Calculated properties

MACE-MPA-0+D3(BJ) (machine-learned potential) run on AlIn4GaSe6, sheet finished: energy of formation = -0.5 eV/atom
DFT-PBE run on HfSnSi2O8 in I-4m2, neutral Si vacancy (site 2 of 2), 36-atom cell finished: mean outward shift of the defect site's first shell of neighbours = 0.177 Å, largest shift of a host atom = 0.484 Å
DFT-PBE run on monoclinic AgCCd₂Cl in Pm, no. 6, neutral Cl vacancy (V_Cl), 30 atoms per supercell, pure elements as reference finished: defect formation energy = 1.9 eV
DFT-PBEsol run on orthorhombic InSb in Imm2, no. 44 finished: density of states within about 0.2 eV of the Fermi level = 0.400 states/eV per atom, mean Fermi velocity = 12.19 10⁵ m/s
PET-OMat-S (machine-learned potential) run on cubic Au in Fm-3m, no. 225 finished: shear modulus (Hill average) = 2.76 GPa, Young's modulus (Hill average) = 8.22 GPa, elastic constant C11 = 132.7 GPa, elastic constant C12 = 130.8 GPa, elastic constant C44 = 5.35 GPa, Poisson's ratio (Hill average) = 0.490; vs observed: shear modulus = 27.9 GPa (polycrystal, cast block, average over directions, torsion), Young's modulus = 80 GPa (fcc, 298 K), C11 = 186 GPa (single crystal, 298 K, adiabatic), C12 = 157 GPa (fcc), C44 = 42.2 GPa (fcc), Poisson's ratio = 0.42 (fcc)
DFT-PBEsol run on antifluorite Na2Se in Fm-3m, (110) surface, 14.5 Å film (remark: doubtful: it includes the strain energy of another functional's geometry) finished: surface energy = 0.4 J/m2
hybrid DFT (HSE06) run on trigonal SSeW in P-3m1, no. 164, two-dimensional structure, number of layers: 4 finished: calculated band gap = 1.4 eV; vs observed: SSeW (P3m1): optical gap = 1.9 eV (film, 1 layer, 0 K, photoluminescence)
DFT-PBE run on rhombohedral B₂NP in R3m, no. 160, (11-20) surface plane, 8.7 Å slab finished: electron affinity = 4.5 eV